## tetragonal LiYF₄ (lithium yttrium fluoride) (P4/nbm), temperature: 300
Boltzmann equation in PET-MAD, on a structure that the potential relaxed and DFT didn't results
share of the lattice thermal conductivity that is tunnelling between modes at 300 K by the Boltzmann equation in a learned potential: 7.00 %
share of the heat-carrying phonons' scattering that is by four-phonon collisions at 300 K by the Boltzmann equation in a learned potential: 6.0 %
free path beyond which half of the heat is carried at 300 K by the Boltzmann equation in a learned potential: 17.4 nm
lattice thermal conductivity along a at 300 K by the Boltzmann equation in a learned potential: 9.16 W/(m K)
lattice thermal conductivity along b at 300 K by the Boltzmann equation in a learned potential: 9.16 W/(m K)
lattice thermal conductivity along c at 300 K by the Boltzmann equation in a learned potential: 4.51 W/(m K)
experiment: LiYF4 (I41/a): thermal conductivity = 5.3 W/(m K) (in the basal plane, 300 K), thermal conductivity = 7.2 W/(m K) (along c, 300 K)

## BiInSe (Pnma), temperature: 300
Boltzmann equation in PET-MAD, on a structure that the potential relaxed and DFT didn't results
share of the lattice thermal conductivity that is tunnelling between modes at 300 K by the Boltzmann equation in a learned potential: 2.00 %
share of the heat-carrying phonons' scattering that is by four-phonon collisions at 300 K by the Boltzmann equation in a learned potential: 14.0 %
free path beyond which half of the heat is carried at 300 K by the Boltzmann equation in a learned potential: 40.1 nm
lattice thermal conductivity along a at 300 K by the Boltzmann equation in a learned potential: 2.01 W/(m K)
lattice thermal conductivity along b at 300 K by the Boltzmann equation in a learned potential: 4.53 W/(m K)
lattice thermal conductivity along c at 300 K by the Boltzmann equation in a learned potential: 1.04 W/(m K)

## trigonal MgZnSeS (P3m1), temperature: 300
Boltzmann equation in PET-MAD, on a structure that the potential relaxed and DFT didn't results
share of the lattice thermal conductivity that is tunnelling between modes at 300 K by the Boltzmann equation in a learned potential: 1.00 %
share of the heat-carrying phonons' scattering that is by four-phonon collisions at 300 K by the Boltzmann equation in a learned potential: 11.0 %
free path beyond which half of the heat is carried at 300 K by the Boltzmann equation in a learned potential: 63.3 nm
lattice thermal conductivity along a at 300 K by the Boltzmann equation in a learned potential: 16.97 W/(m K)
lattice thermal conductivity along b at 300 K by the Boltzmann equation in a learned potential: 16.97 W/(m K)
lattice thermal conductivity along c at 300 K by the Boltzmann equation in a learned potential: 7.58 W/(m K)

## tetragonal ordered Hg₀.₅Cd₀.₅S (I4̄2d), temperature: 300, grain: 50
Boltzmann equation in PET-MAD, on a structure that the potential relaxed and DFT didn't results
share of the lattice thermal conductivity that is tunnelling between modes at 300 K by the Boltzmann equation in a learned potential: 22.47 %
share of the heat-carrying phonons' scattering that is by four-phonon collisions at 300 K by the Boltzmann equation in a learned potential: 33.3 %
free path beyond which half of the heat is carried at 300 K by the Boltzmann equation in a learned potential: 5.7 nm
lattice thermal conductivity along a at 300 K by the Boltzmann equation in a learned potential: 0.62 W/(m K)
lattice thermal conductivity along b at 300 K by the Boltzmann equation in a learned potential: 0.62 W/(m K)
lattice thermal conductivity along c at 300 K by the Boltzmann equation in a learned potential: 0.71 W/(m K)

## ScAsO4 (I41/amd), temperature: 300
Boltzmann equation in PET-MAD, on a structure that the potential relaxed and DFT didn't results
share of the lattice thermal conductivity that is tunnelling between modes at 300 K by the Boltzmann equation in a learned potential: 4.74 %
share of the heat-carrying phonons' scattering that is by four-phonon collisions at 300 K by the Boltzmann equation in a learned potential: 6.9 %
free path beyond which half of the heat is carried at 300 K by the Boltzmann equation in a learned potential: 25.6 nm
lattice thermal conductivity along a at 300 K by the Boltzmann equation in a learned potential: 9.33 W/(m K)
lattice thermal conductivity along b at 300 K by the Boltzmann equation in a learned potential: 9.33 W/(m K)
lattice thermal conductivity along c at 300 K by the Boltzmann equation in a learned potential: 13.28 W/(m K)

## rhombohedral calcium indium nitride (CaIn₂N₂) (R3̄m), temperature: 300, grain: 20
Boltzmann equation in PET-MAD, on a structure that the potential relaxed and DFT didn't results
share of the lattice thermal conductivity that is tunnelling between modes at 300 K by the Boltzmann equation in a learned potential: 1.00 %
share of the heat-carrying phonons' scattering that is by four-phonon collisions at 300 K by the Boltzmann equation in a learned potential: 4.0 %
free path beyond which half of the heat is carried at 300 K by the Boltzmann equation in a learned potential: 39.0 nm
lattice thermal conductivity along a at 300 K by the Boltzmann equation in a learned potential: 13.51 W/(m K)
lattice thermal conductivity along b at 300 K by the Boltzmann equation in a learned potential: 13.51 W/(m K)
lattice thermal conductivity along c at 300 K by the Boltzmann equation in a learned potential: 9.86 W/(m K)

## tetragonal BPO₄ (boron orthophosphate) (I4̄), temperature: 300
Boltzmann equation in PET-MAD, on a structure that the potential relaxed and DFT didn't results
share of the lattice thermal conductivity that is tunnelling between modes at 300 K by the Boltzmann equation in a learned potential: 0.50 %
share of the heat-carrying phonons' scattering that is by four-phonon collisions at 300 K by the Boltzmann equation in a learned potential: 9.8 %
free path beyond which half of the heat is carried at 300 K by the Boltzmann equation in a learned potential: 41.4 nm
lattice thermal conductivity along a at 300 K by the Boltzmann equation in a learned potential: 47.10 W/(m K)
lattice thermal conductivity along b at 300 K by the Boltzmann equation in a learned potential: 47.10 W/(m K)
lattice thermal conductivity along c at 300 K by the Boltzmann equation in a learned potential: 39.59 W/(m K)

## tetragonal LuAsO₄ (lutetium orthoarsenate) (I4₁/amd), temperature: 300
Boltzmann equation in PET-MAD, on a structure that the potential relaxed and DFT didn't results
share of the lattice thermal conductivity that is tunnelling between modes at 300 K by the Boltzmann equation in a learned potential: 2.91 %
share of the heat-carrying phonons' scattering that is by four-phonon collisions at 300 K by the Boltzmann equation in a learned potential: 4.2 %
free path beyond which half of the heat is carried at 300 K by the Boltzmann equation in a learned potential: 48.0 nm
lattice thermal conductivity along a at 300 K by the Boltzmann equation in a learned potential: 8.21 W/(m K)
lattice thermal conductivity along b at 300 K by the Boltzmann equation in a learned potential: 8.21 W/(m K)
lattice thermal conductivity along c at 300 K by the Boltzmann equation in a learned potential: 12.28 W/(m K)

## trigonal KAl₂GeSb (P3m1), temperature: 300
Boltzmann equation in PET-MAD, on a structure that the potential relaxed and DFT didn't results
share of the lattice thermal conductivity that is tunnelling between modes at 300 K by the Boltzmann equation in a learned potential: 1.64 %
share of the heat-carrying phonons' scattering that is by four-phonon collisions at 300 K by the Boltzmann equation in a learned potential: 14.0 %
free path beyond which half of the heat is carried at 300 K by the Boltzmann equation in a learned potential: 23.0 nm
lattice thermal conductivity along a at 300 K by the Boltzmann equation in a learned potential: 4.62 W/(m K)
lattice thermal conductivity along b at 300 K by the Boltzmann equation in a learned potential: 4.62 W/(m K)
lattice thermal conductivity along c at 300 K by the Boltzmann equation in a learned potential: 1.48 W/(m K)

## orthorhombic potassium copper oxide (K₂CuO₂) (Immm), temperature: 300
Boltzmann equation in PET-MAD, on a structure that the potential relaxed and DFT didn't results
share of the lattice thermal conductivity that is tunnelling between modes at 300 K by the Boltzmann equation in a learned potential: 8.22 %
share of the heat-carrying phonons' scattering that is by four-phonon collisions at 300 K by the Boltzmann equation in a learned potential: 17.2 %
free path beyond which half of the heat is carried at 300 K by the Boltzmann equation in a learned potential: 4.7 nm
lattice thermal conductivity along a at 300 K by the Boltzmann equation in a learned potential: 1.49 W/(m K)
lattice thermal conductivity along b at 300 K by the Boltzmann equation in a learned potential: 2.69 W/(m K)
lattice thermal conductivity along c at 300 K by the Boltzmann equation in a learned potential: 6.42 W/(m K)

## ZrCuSiAs-type LaZnAsO (P4/nmm), temperature: 300
Boltzmann equation in PET-MAD, on a structure that the potential relaxed and DFT didn't results
share of the lattice thermal conductivity that is tunnelling between modes at 300 K by the Boltzmann equation in a learned potential: 2.48 %
share of the heat-carrying phonons' scattering that is by four-phonon collisions at 300 K by the Boltzmann equation in a learned potential: 7.0 %
free path beyond which half of the heat is carried at 300 K by the Boltzmann equation in a learned potential: 20.8 nm
lattice thermal conductivity along a at 300 K by the Boltzmann equation in a learned potential: 7.46 W/(m K)
lattice thermal conductivity along b at 300 K by the Boltzmann equation in a learned potential: 7.46 W/(m K)
lattice thermal conductivity along c at 300 K by the Boltzmann equation in a learned potential: 2.44 W/(m K)

## ZrWRe2N6 (Ama2), temperature: 300
Boltzmann equation in PET-MAD, on a structure that the potential relaxed and DFT didn't results
share of the lattice thermal conductivity that is tunnelling between modes at 300 K by the Boltzmann equation in a learned potential: 0.46 %
share of the heat-carrying phonons' scattering that is by four-phonon collisions at 300 K by the Boltzmann equation in a learned potential: 3.4 %
free path beyond which half of the heat is carried at 300 K by the Boltzmann equation in a learned potential: 97.5 nm
lattice thermal conductivity along a at 300 K by the Boltzmann equation in a learned potential: 17.28 W/(m K)
lattice thermal conductivity along b at 300 K by the Boltzmann equation in a learned potential: 43.33 W/(m K)
lattice thermal conductivity along c at 300 K by the Boltzmann equation in a learned potential: 46.00 W/(m K)

## orthorhombic magnesium zinc platinum oxide (MgZnPtO₄) (Imma), temperature: 300
Boltzmann equation in PET-MAD, on a structure that the potential relaxed and DFT didn't results
share of the lattice thermal conductivity that is tunnelling between modes at 300 K by the Boltzmann equation in a learned potential: 1.03 %
share of the heat-carrying phonons' scattering that is by four-phonon collisions at 300 K by the Boltzmann equation in a learned potential: 7.4 %
free path beyond which half of the heat is carried at 300 K by the Boltzmann equation in a learned potential: 139.5 nm
lattice thermal conductivity along a at 300 K by the Boltzmann equation in a learned potential: 20.98 W/(m K)
lattice thermal conductivity along b at 300 K by the Boltzmann equation in a learned potential: 37.11 W/(m K)
lattice thermal conductivity along c at 300 K by the Boltzmann equation in a learned potential: 23.94 W/(m K)

## orthorhombic Ge₃Te₂Se (Cmc2₁), temperature: 300
Boltzmann equation in PET-MAD, on a structure that the potential relaxed and DFT didn't results
share of the lattice thermal conductivity that is tunnelling between modes at 300 K by the Boltzmann equation in a learned potential: 4.52 %
share of the heat-carrying phonons' scattering that is by four-phonon collisions at 300 K by the Boltzmann equation in a learned potential: 7.9 %
free path beyond which half of the heat is carried at 300 K by the Boltzmann equation in a learned potential: 25.7 nm
lattice thermal conductivity along a at 300 K by the Boltzmann equation in a learned potential: 4.60 W/(m K)
lattice thermal conductivity along b at 300 K by the Boltzmann equation in a learned potential: 0.58 W/(m K)
lattice thermal conductivity along c at 300 K by the Boltzmann equation in a learned potential: 2.12 W/(m K)

## TaAsO5 (P-1), temperature: 300
Boltzmann equation in PET-MAD, on a structure that the potential relaxed and DFT didn't results
share of the lattice thermal conductivity that is tunnelling between modes at 300 K by the Boltzmann equation in a learned potential: 2.00 %
share of the heat-carrying phonons' scattering that is by four-phonon collisions at 300 K by the Boltzmann equation in a learned potential: 3.0 %
free path beyond which half of the heat is carried at 300 K by the Boltzmann equation in a learned potential: 67.1 nm
lattice thermal conductivity along a at 300 K by the Boltzmann equation in a learned potential: 11.31 W/(m K)
lattice thermal conductivity along b at 300 K by the Boltzmann equation in a learned potential: 12.57 W/(m K)
lattice thermal conductivity along c at 300 K by the Boltzmann equation in a learned potential: 18.64 W/(m K)

## BeF2 (Pnma), temperature: 300
Boltzmann equation in PET-MAD, on a structure that the potential relaxed and DFT didn't results
share of the lattice thermal conductivity that is tunnelling between modes at 300 K by the Boltzmann equation in a learned potential: 2.00 %
share of the heat-carrying phonons' scattering that is by four-phonon collisions at 300 K by the Boltzmann equation in a learned potential: 14.0 %
free path beyond which half of the heat is carried at 300 K by the Boltzmann equation in a learned potential: 9.5 nm
lattice thermal conductivity along a at 300 K by the Boltzmann equation in a learned potential: 10.57 W/(m K)
lattice thermal conductivity along b at 300 K by the Boltzmann equation in a learned potential: 23.86 W/(m K)
lattice thermal conductivity along c at 300 K by the Boltzmann equation in a learned potential: 0.71 W/(m K)

## rhombohedral ZnGaSbTe (R3m), temperature: 300
Boltzmann equation in PET-MAD, on a structure that the potential relaxed and DFT didn't results
share of the lattice thermal conductivity that is tunnelling between modes at 300 K by the Boltzmann equation in a learned potential: 0.61 %
share of the heat-carrying phonons' scattering that is by four-phonon collisions at 300 K by the Boltzmann equation in a learned potential: 13.7 %
free path beyond which half of the heat is carried at 300 K by the Boltzmann equation in a learned potential: 203.0 nm
lattice thermal conductivity along a at 300 K by the Boltzmann equation in a learned potential: 18.28 W/(m K)
lattice thermal conductivity along b at 300 K by the Boltzmann equation in a learned potential: 18.28 W/(m K)
lattice thermal conductivity along c at 300 K by the Boltzmann equation in a learned potential: 18.59 W/(m K)

## tetragonal CdSbP (P4₁2₁2), temperature: 300
Boltzmann equation in PET-MAD, on a structure that the potential relaxed and DFT didn't results
share of the lattice thermal conductivity that is tunnelling between modes at 300 K by the Boltzmann equation in a learned potential: 2.16 %
share of the heat-carrying phonons' scattering that is by four-phonon collisions at 300 K by the Boltzmann equation in a learned potential: 12.5 %
free path beyond which half of the heat is carried at 300 K by the Boltzmann equation in a learned potential: 153.0 nm
lattice thermal conductivity along a at 300 K by the Boltzmann equation in a learned potential: 5.05 W/(m K)
lattice thermal conductivity along b at 300 K by the Boltzmann equation in a learned potential: 5.05 W/(m K)
lattice thermal conductivity along c at 300 K by the Boltzmann equation in a learned potential: 4.00 W/(m K)

## trigonal manganese titanium oxide (Mn₂TiO₆) (P3̄1m), temperature: 300
Boltzmann equation in PET-OMat, on a structure that the potential relaxed and DFT didn't results
share of the lattice thermal conductivity that is tunnelling between modes at 300 K by the Boltzmann equation in a learned potential: 5.00 %
share of the heat-carrying phonons' scattering that is by four-phonon collisions at 300 K by the Boltzmann equation in a learned potential: 8.0 %
free path beyond which half of the heat is carried at 300 K by the Boltzmann equation in a learned potential: 15.8 nm
lattice thermal conductivity along a at 300 K by the Boltzmann equation in a learned potential: 9.69 W/(m K)
lattice thermal conductivity along b at 300 K by the Boltzmann equation in a learned potential: 9.69 W/(m K)
lattice thermal conductivity along c at 300 K by the Boltzmann equation in a learned potential: 8.25 W/(m K)

## trigonal calcium zinc gallium arsenide (CaZn₂Ga₂As₄) (P3̄m1), temperature: 300
Boltzmann equation in PET-MAD, on a structure that the potential relaxed and DFT didn't results
share of the lattice thermal conductivity that is tunnelling between modes at 300 K by the Boltzmann equation in a learned potential: 4.90 %
share of the heat-carrying phonons' scattering that is by four-phonon collisions at 300 K by the Boltzmann equation in a learned potential: 14.2 %
free path beyond which half of the heat is carried at 300 K by the Boltzmann equation in a learned potential: 14.0 nm
lattice thermal conductivity along a at 300 K by the Boltzmann equation in a learned potential: 4.83 W/(m K)
lattice thermal conductivity along b at 300 K by the Boltzmann equation in a learned potential: 4.83 W/(m K)
lattice thermal conductivity along c at 300 K by the Boltzmann equation in a learned potential: 0.61 W/(m K)

## orthorhombic Ge₂ON₂ (Amm2), temperature: 300
Boltzmann equation in PET-MAD, on a structure that the potential relaxed and DFT didn't results
share of the lattice thermal conductivity that is tunnelling between modes at 300 K by the Boltzmann equation in a learned potential: 0.54 %
share of the heat-carrying phonons' scattering that is by four-phonon collisions at 300 K by the Boltzmann equation in a learned potential: 7.5 %
free path beyond which half of the heat is carried at 300 K by the Boltzmann equation in a learned potential: 84.7 nm
lattice thermal conductivity along a at 300 K by the Boltzmann equation in a learned potential: 41.93 W/(m K)
lattice thermal conductivity along b at 300 K by the Boltzmann equation in a learned potential: 16.44 W/(m K)
lattice thermal conductivity along c at 300 K by the Boltzmann equation in a learned potential: 15.00 W/(m K)

## orthorhombic AgCuB₂Se₄ (P222₁), temperature: 300
Boltzmann equation in PET-MAD, on a structure that the potential relaxed and DFT didn't results
share of the lattice thermal conductivity that is tunnelling between modes at 300 K by the Boltzmann equation in a learned potential: 17.41 %
share of the heat-carrying phonons' scattering that is by four-phonon collisions at 300 K by the Boltzmann equation in a learned potential: 14.6 %
free path beyond which half of the heat is carried at 300 K by the Boltzmann equation in a learned potential: 13.5 nm
lattice thermal conductivity along a at 300 K by the Boltzmann equation in a learned potential: 1.56 W/(m K)
lattice thermal conductivity along b at 300 K by the Boltzmann equation in a learned potential: 1.47 W/(m K)
lattice thermal conductivity along c at 300 K by the Boltzmann equation in a learned potential: 1.61 W/(m K)

## monoclinic Ba₄ZrSbN₃ (P2₁/c), temperature: 300
Boltzmann equation in PET-MAD, on a structure that the potential relaxed and DFT didn't results
share of the lattice thermal conductivity that is tunnelling between modes at 300 K by the Boltzmann equation in a learned potential: 31.66 %
share of the heat-carrying phonons' scattering that is by four-phonon collisions at 300 K by the Boltzmann equation in a learned potential: 8.9 %
free path beyond which half of the heat is carried at 300 K by the Boltzmann equation in a learned potential: 19.5 nm
lattice thermal conductivity along a at 300 K by the Boltzmann equation in a learned potential: 0.67 W/(m K)
lattice thermal conductivity along b at 300 K by the Boltzmann equation in a learned potential: 0.70 W/(m K)
lattice thermal conductivity along c at 300 K by the Boltzmann equation in a learned potential: 0.92 W/(m K)

## tetragonal KBaSr₃MgAsTe₄ (P4/nmm), temperature: 300
Boltzmann equation in PET-MAD, on a structure that the potential relaxed and DFT didn't results
share of the lattice thermal conductivity that is tunnelling between modes at 300 K by the Boltzmann equation in a learned potential: 7.10 %
share of the heat-carrying phonons' scattering that is by four-phonon collisions at 300 K by the Boltzmann equation in a learned potential: 14.4 %
free path beyond which half of the heat is carried at 300 K by the Boltzmann equation in a learned potential: 14.6 nm
lattice thermal conductivity along a at 300 K by the Boltzmann equation in a learned potential: 3.78 W/(m K)
lattice thermal conductivity along b at 300 K by the Boltzmann equation in a learned potential: 3.78 W/(m K)
lattice thermal conductivity along c at 300 K by the Boltzmann equation in a learned potential: 1.06 W/(m K)